Calculated properties

AsSb (space group Fm-3m) by HSE06+D3(BJ) (remark: doubtful: the k-mesh, or the interpolation on it, may be too coarse) -> DOS within ~0.2 eV of EF 0.184 states/eV per atom, average band velocity magnitude at EF 7.064 10⁵ m/s
CdAuP (space group P6_3/mmc), at the lattice parameters of CaAuP by BLYP -> DOS within ~0.2 eV of EF 0.435 states/eV per atom
Mg2PtPd3 (space group Cmmm), (001) plane strained biaxially by +0.75% by r2SCAN+SOC -> DOS within ~0.2 eV of EF 0.418 states/eV per atom, energy difference ΔE with respect to the unstrained lattice 0.565 meV/atom, mean in-plane normal stress in the tension-positive convention 0.782 GPa
BaIrO2 (space group Cmcm), +2% biaxial strain in the (010) plane, other dimensions held by HSE06 -> DOS within ~0.2 eV of EF 0.368 states/eV per atom, mean in-plane normal stress in the tension-positive convention 3.746 GPa
Ti4NiAg (space group P4/mmm) by HSEsol -> DOS within ~0.2 eV of EF 0.484 states/eV per atom, isotropic shear modulus μ (Hill approximation) 61.31 GPa, Young's modulus (Voigt–Reuss–Hill average) 161.3 GPa, elastic stiffness c11 252.8 GPa, elastic stiffness c12 72.13 GPa, elastic stiffness c13 120.6 GPa
HfNi4Cd (space group F-43m) by TM -> DOS within ~0.2 eV of EF 0.714 states/eV per atom
V5MoRu4 (space group P4/mmm) by rev-vdW-DF2 -> DOS within ~0.2 eV of EF 1.256 states/eV per atom
Cr8Os (space group I4/mmm) by GAM -> DOS within ~0.2 eV of EF 0.983 states/eV per atom
UAl2 (space group Fd-3m), +1.6% uniaxial strain along [001] by PBEsol -> DOS within ~0.2 eV of EF 1.782 states/eV per atom, spin polarization near EF 37.49 %, largest on-site spin moment 1.991 Bohr magnetons, energy difference ΔE with respect to the unstrained lattice 2.911 meV/atom, σ_uniaxial (tensile > 0) 3.028 GPa
Co2Sn3Pb (space group Fmm2), at the lattice parameters of Rh2Sn3Pb by r²SCAN -> DOS within ~0.2 eV of EF 0.629 states/eV per atom, isotropic shear modulus μ (Hill approximation) 31.51 GPa, Young's modulus (Voigt–Reuss–Hill average) 81.40 GPa, ν_VRH 0.292, vL (polycrystal) 3.400 km/s, aggregate shear-wave velocity VS 1.843 km/s
L10 CoPt, (001) plane strained biaxially by +1.5% by PBEsol+SOC -> DOS within ~0.2 eV of EF 1.228 states/eV per atom, largest on-site spin moment 1.820 Bohr magnetons, maximum on-site orbital magnetic moment (absolute value) 0.091 Bohr magnetons; vs expt.: CoPt (P4/mmm): ordered moment 1.7 μB (for Co, on a powder)
Pt7Pb (space group Fm-3m), (110) plane strained biaxially by +2% by PBEsol (remark: doubtful: the average over energy may be far from the value at the Fermi level itself, and can even change the other way) -> DOS within ~0.2 eV of EF 1.149 states/eV per atom